DFT results

PBEsol+D3(BJ) run on monoclinic Cd2O8SiSn2 (space group C2/m) finished: electron band mass = 0.20 m₀
HSE06 run on orthorhombic IrPt5TaW (space group Amm2) finished: electronic density of states near the Fermi level (within about 0.2 eV) = 0.379 states/eV per atom, polycrystalline shear modulus in the Voigt-Reuss-Hill approximation = 116.7 GPa, modulus of elasticity (Hill average) = 311.2 GPa, Poisson's ratio (Voigt–Reuss–Hill average) = 0.333, longitudinal acoustic velocity (polycrystalline average) = 4.715 km s⁻¹, transverse acoustic velocity v_T in polycrystalline form = 2.359 km s⁻¹
PET-OMat-S (machine-learned potential) run on AuCoO2 (space group P63/mmc) finished: average volume per atom = 11.2 Å^3/atom
MACE-MPA-0 (machine-learned potential) run on orthorhombic AlCuNi3Ti (space group Amm2) finished: polycrystalline shear modulus in the Voigt-Reuss-Hill approximation = 52.81 GPa, modulus of elasticity (Hill average) = 142.6 GPa, Poisson's ratio (Voigt–Reuss–Hill average) = 0.350, longitudinal acoustic velocity (polycrystalline average) = 5.674 km s⁻¹, transverse acoustic velocity v_T in polycrystalline form = 2.724 km s⁻¹, θ_D^el = 395.8 K
HSE06 run on orthorhombic AsO8Sc2V (space group Amm2), +0.75% biaxial strain in the (001) plane finished: cell length a = 6.696 Å, b = 5.650 Å, lattice parameter c = 8.343 Å, ρ = 3.617 g cm⁻³, mean nearest-neighbor separation = 1.748 Å, min. O–1NN distance = 1.648 Å
r²SCAN+D3(BJ) run on triclinic C6H14P4O4Te2 (space group P-1), -2.4% biaxial strain in the (001) plane finished: electron band mass = 0.82 m₀
PBEsol run on orthorhombic B2BaGa2O7 (space group Cmcm) finished: average volume per atom = 12.3 Å^3/atom; vs experiment: volume 12.36 Å³/atom (diffraction)
r²SCAN run on MnCo3Ga2 (space group P-3m1), +1.2% uniaxial strain along [1-100] finished: cell length a = 4.058 Å, lattice parameter c = 9.882 Å, ρ = 8.827 g cm⁻³, mean nearest-neighbor separation = 2.431 Å, min. Co–1NN distance = 2.404 Å, largest Co–ligand distance in the first coordination shell = 2.881 Å
MACE-MPA-0+D3(BJ) (machine-learned potential) run on monoclinic ordered In0.25Al0.75N (space group Pm), +3% biaxial strain in the (001) plane finished: strain energy per atom = 21.76 meV per atom, direction-averaged in-plane stress σ_ip (positive for tension) = 9.765 GPa
PBEsol run on hexagonal MgO6Sc2Si (space group P-6m2) finished: average volume per atom = 10.6 Å^3/atom
SevenNet-l3i5 (machine-learned potential) run on monoclinic In4S4Si (space group Cc), +1% uniaxial strain along [010] finished: average volume per atom = 27.0 Å^3/atom
HSE06 run on rhombohedral CaF6Re (space group R-3), -0.8% uniaxial strain along [0001] (remark: doubtful: the cell may not be fully relaxed) finished: strong optical absorption onset E_onset at 10 μm⁻¹ = 8.132 eV, power reflection coefficient at 589 nm = 3.040 %, refractive index at 589 nm = 1.422, refractive index at 193 nm = 1.538, 193 nm extinction coefficient = 0.016
PBEsol run on cubic perovskite cesium lead chloride, +0.5% biaxial strain in the (001) plane finished: strain energy per atom = 0.256 meV per atom, direction-averaged in-plane stress σ_ip (positive for tension) = 0.315 GPa
MACE-MPA-0 (machine-learned potential) run on tetragonal Al5FeHf (space group P4/mmm) (remark: without LO-TO splitting) finished: highest Γ-point phonon frequency = 398 cm-1
HSE06+D3 run on monoclinic C5FeO5 (space group C2/c), at 1 GPa finished: computed band gap = 4.82 eV
HSE06 run on LiLu2NbO6 (space group P21/c), +1.6% biaxial strain in the (010) plane, other dimensions held finished: computed E_g^dir = 5.284 eV, strain energy per atom = 3.855 meV per atom, direction-averaged in-plane stress σ_ip (positive for tension) = 3.196 GPa